Simulation summary

Crystal; Symmetry; Case; Theory; Volume [Å³ per atom]; observed
ZnIn2S2Se2; P1; -; r2SCAN+SOC; 25.8; -
TiAg; P-6m2; 1:1 superlattice; DFT (LDA); 15.8; TiAg (P4/mmm): volume = 17.17 Å³/atom (diffraction)
Ga4GeSb2Se; I-42m; -; DFT-r2SCAN; 26.3; -
HfPt3S8; P-3m1; (0001)-plane biaxial strain: -3%; MACE-MPA-0+D3(BJ) (machine-learned potential); 18.9; -
Zn2Hg2SeTe3; P3m1; (10-10)-plane biaxial strain: -0.8%; DFT-r2SCAN; 30.3; -
MgSc2HfO6; R3; -; BLYP; 12.1; -
YHTe2; P21/m; -; PET-OMAD-S+D3(BJ) (machine-learned potential); 26.1; -
KLaS2; R-3m; +1.5% [1-100] uniaxial strain; DFT-r2SCAN; 29.4; unstrained KLaS2 (R-3m): volume = 28.79 Å³/atom (300 K, diffraction)